* ordered MgSn0.25Ge0.25Si0.5N2 (P1, #1): HSEsol calculated maximum gap around the Fermi energy 4.003 eV, calculated energy separation between the highest filled and lowest empty states 4.003 eV
* cubic AlN (F-43m, #216): HSE06@PBE calculated maximum gap around the Fermi energy 4.593 eV, calculated energy separation between the highest filled and lowest empty states 4.593 eV [measured: band gap = 5.34 eV (zinc blende, indirect)]
* SnSiO4 (P2): DFT (r2SCAN) calculated maximum gap around the Fermi energy 2.810 eV, calculated energy separation between the highest filled and lowest empty states 2.810 eV
* Cs3RbF4 (Pm-3m): HSEsol calculated maximum gap around the Fermi energy 7.103 eV, calculated energy separation between the highest filled and lowest empty states 7.103 eV
* zinc-blende BP (F-43m): DFT (PBEsol) calculated maximum gap around the Fermi energy 1.117 eV, calculated energy separation between the highest filled and lowest empty states 1.117 eV [measured: band gap = 2.0 eV (300 K)]
* Mg3ZnO4 (Pm-3m): DFT-LDA calculated maximum gap around the Fermi energy 2.449 eV, calculated energy separation between the highest filled and lowest empty states 2.449 eV
* ordered Mg0.5Zn0.5O (P3m1, #156), N_{O} (next to 3 Mg and 1 Zn), under +0.8% of biaxial strain in the (0001) plane, 16.7% N: DFT (PBE) calculated maximum gap around the Fermi energy 1.224 eV, calculated energy separation between the highest filled and lowest empty states 0.000 eV [measured: Mg0.5Zn0.5O (alloy): band gap = 4.5 eV (film, metastable solid solution)]
* ordered MgIn1.5Al0.5O4 (R-3m, #166), neutral Vac_{In}, 28-atom cell: WC calculated maximum gap around the Fermi energy 2.007 eV, calculated energy separation between the highest filled and lowest empty states 0.000 eV
* ordered W0.5Mo0.5S2, sheet, under +2% of biaxial strain in its plane: DFT (PBEsol) calculated maximum gap around the Fermi energy 1.270 eV, calculated energy separation between the highest filled and lowest empty states 1.270 eV
* ordered Cd0.75Zn0.25S0.75Se0.25 (R3m, #160), neutral Se_{S}, 32-atom cell: DFT (PBEsol) calculated maximum gap around the Fermi energy 0.969 eV, calculated energy separation between the highest filled and lowest empty states 0.969 eV
* ordered Sn0.5Ge0.25Si0.25O2 (Cmm2, #35), neutral Vac_{O} (site 1 of 4), 24-atom cell: HSE06@PBE calculated maximum gap around the Fermi energy 3.338 eV, calculated energy separation between the highest filled and lowest empty states 3.338 eV
* InGaAlN3 (P3m1), Pb substituting for Ga, 1 in 4: HSEsol calculated maximum gap around the Fermi energy 0.733 eV, calculated energy separation between the highest filled and lowest empty states 0.000 eV
* ordered PbS0.5Se0.25Te0.25 (R3m, #160), under -2% of biaxial strain in the (0001) plane: B3LYP calculated maximum gap around the Fermi energy 1.147 eV, calculated energy separation between the highest filled and lowest empty states 1.147 eV
* ScHF2 (P4/mmm): PW91 calculated maximum gap around the Fermi energy 3.071 eV, calculated energy separation between the highest filled and lowest empty states 3.071 eV
* As1 Cd2 Mg1 P1 (P3m1, #156): WC calculated maximum gap around the Fermi energy 0.239 eV, calculated energy separation between the highest filled and lowest empty states 0.239 eV
* CuPt-ordered Ga0.5Al0.5As (R3m, #160), Sn_{As} (next to 3 Al and 1 Ga), 1 in 14: DFT (r2SCAN) calculated maximum gap around the Fermi energy 0.687 eV, calculated energy separation between the highest filled and lowest empty states 0.000 eV
* Al1 Ga1 S3 (P-1, #2), Br_{S} (next to 3 Al and 1 Ga), 1 in 18: DFT (PBE) (remark: doubtful: the moment doesn't fit the electron count, so bands are partly filled on this k-mesh) calculated maximum gap around the Fermi energy 1.423 eV, calculated energy separation between the highest filled and lowest empty states 0.000 eV
* ordered Hf0.25Ti0.25Zr0.5O2 (I-42m, #121): r2SCAN+rVV10 calculated maximum gap around the Fermi energy 3.908 eV, calculated energy separation between the highest filled and lowest empty states 3.908 eV
* Ge1 Mg1 N2 (R-3m, #166), O_{N}, 1 in 14: DFT (r2SCAN) calculated maximum gap around the Fermi energy 2.925 eV, calculated energy separation between the highest filled and lowest empty states 0.000 eV [measured: Ge1 Mg1 N2 (Pna21): band gap = 4.28 eV (film, optical transmittance)]
* S5 Se1 Sn2 Zr1 (P3m1, #156), As_{S} (site 2 of 5), 2.86% As: HSE06@PBE calculated maximum gap around the Fermi energy 1.054 eV, calculated energy separation between the highest filled and lowest empty states 0.589 eV, total spin moment per cell 0.997 μB, largest local magnetic moment (spin contribution) 0.167 μB
* Mg3 O7 Zn4 (Cm, #8), N_{O} (site 1 of 7), 14.3% N: DFT (PBEsol) calculated maximum gap around the Fermi energy 1.133 eV, calculated energy separation between the highest filled and lowest empty states 0.000 eV
* Ba2BiSbO4Cl2 (Amm2), neutral Ba vacancy (site 1 of 2), 30-atom cell: DFT (PBEsol) calculated maximum gap around the Fermi energy 1.510 eV, calculated energy separation between the highest filled and lowest empty states 1.510 eV
* Mg3 S2 Se1 (P3m1, #156), P_{S} (site 2 of 2), 1 in 8: DFT (r2SCAN) calculated maximum gap around the Fermi energy 2.780 eV, calculated energy separation between the highest filled and lowest empty states 0.000 eV
* Cd3 Hg1 S6 Zn2 (Cm, #8): PBE0@PBE calculated maximum gap around the Fermi energy 2.733 eV, calculated energy separation between the highest filled and lowest empty states 2.733 eV